We ran HSE on Rb2AuTl [Cmcm, No. 63] and found that its ΔH_f is -0.09 eV per atom.
When NbRh3 [Pm-3m] (no spin) is calculated with r²SCAN, the G is 159 GPa and the E is 399 GPa.
When CrNbV2O8 [Cm, No. 8] is calculated with r²SCAN+U, the maximum local magnetic moment is 2.41 μB, the magnetisation μ_0M is 0.47 T and the min(E_non-FM) − E_FM is 10.5 meV per magnetic atom.
We ran r²SCAN+rVV10 on Tl2WO4 [C2] and found that its ΔH_f is -1.76 eV per atom. As measured, Tl2WO4 (phase not stated) has a formation enthalpy of -1159 kJ/mol (298 K).
When Rb2KAlF6 [Fm-3m, No. 225] is calculated with r²SCAN, the ΔH_f is -3.46 eV per atom.
We ran r²SCAN on NaCaLuF6 [P3] and found that its ΔH_f is -4.06 eV per atom.
We ran GGA-PBE on SmInF6 [Imma] and found that its ρ_calc is 3.08 g/cc and its ΔE vs. competing phases is 46 meV/atom.
We ran r²SCAN+U on CoF3 [C222_1, No. 20] and found that its V/N is 11.3 Å³/atom. As measured, CoF3 (R-3c) has a volume of 12.09 Å³/atom (diffraction).
When Cr2O(PO4) [C2/c, No. 15] is calculated with a study of an altermagnet's splitting in HSE06 (with r²SCAN+U's k-mesh correction), the average altermagnetic spin splitting (HSE06) is 0.040 eV.
When Ac2NiCoO6 [R-3, No. 148] is calculated with r²SCAN, the calculated smallest valence-to-conduction band separation at the same k-point is 0.86 eV.
We ran r²SCAN+rVV10 on PbBeO2 [C222_1, No. 20] and found that its bulk modulus B_0 is 46 GPa.
When Np2Se5 [P42/nmc] is calculated with r²SCAN+rVV10, the ρ_calc is 8.91 g/cc, the ΔE vs. competing phases is -23 meV/atom, the atomisation energy per atom is 4.76 eV per atom and the N(E_F) is 0.65 per eV per atom.
When AlAsO4 [I-4, No. 82] is calculated with AFQMC on cohesion (against r²SCAN), the AFQMC correction to the cohesive energy is 0.05 eV per atom.
We ran r²SCAN on NbNiGa [Cmcm] and found that its magnetic moment is 0.29 Bohr magnetons per atom.
We ran HSE on NaSmO2 [Fd-3m] and found that its ρ_calc is 5.72 g/cc and its ΔE vs. competing phases is 36 meV/atom.
We ran r²SCAN on ErS2 [Pnma, No. 62] and found that its ΔH_f is -1.78 eV per atom.